Computed values

Compound	Space group	System	experiment	Functional	Remark	net magnetization [μB per atom]
tetragonal LaCoNiP<sub>2</sub>	I-4m2, No. 119	ε<sub>biax</sub> = -1% in the (001) plane	-	DFT (LDA)	-	0.08
orthorhombic Fe<sub>5</sub>Ga	Cmmm, No. 65	ε<sub>biax</sub> = -1.6% in the (001) plane	-	DFT-HSE06	-	2.36
cubic MoCd<sub>4</sub>	Im-3m, No. 229	using the MoIn<sub>4</sub> cell parameters	-	DFT-r2SCAN	-	0.52
cubic BaFeO<sub>3</sub>	Pm-3m, No. 221	-	saturation moment per atom 0.7 μB (cubic perovskite, powder, in a saturating field, magnetisation)	LDA+U	-	0.80
cubic MgTiFe<sub>4</sub>	F-43m, No. 216	-	-	PBEsol+SOC	doubtful	0.99
monoclinic Mn<sub>2</sub>BiS	C2/m, No. 12	-	-	DFT-HSE06	-	2.33
tetragonal FePd<sub>2</sub>Cu	P4/mmm, No. 123	ε_[001] = +0.75%, uniaxial	-	optPBE-vdW	-	0.87
cubic FeIr<sub>7</sub>	Fm-3m, No. 225	-	-	DFT-PBEsol	not the ground state	0.39